{"formula": "Al2O3", "sg": "#160", "case": "(11-20) surface, film 7.5 angstroms in thickness", "measured": "Al2O3 (phase not stated): mean surface energy 0.905 J/m² (polycrystal)", "xc": "PET-MAD-S 1.6 (machine-learned potential)", "surface energy [J/m2]": 1.75}
{"formula": "Pt2CoNiGa3Al3", "sg": "Pm", "xc": "PET-OMat-S (machine-learned potential)", "bulk modulus [GPa]": 132}
{"formula": "AlB2-type ScB2", "case": "(10-11) surface, film 10.7 angstroms in thickness", "measured": "ScB2 (P6/mmm): work function 2.8 eV (Richardson value, stabilized emission, thermionic emission)", "xc": "BLYP", "work function [eV]": 3.17}
{"formula": "2H-WSSe", "case": "freestanding sheet, N = 2 layers", "measured": "WSSe (P3m1): optical gap 1.84 eV (film, 1 layer, photoluminescence band centre)", "xc": "r2SCAN+D3(BJ)", "theoretical band gap [eV]": 1.08}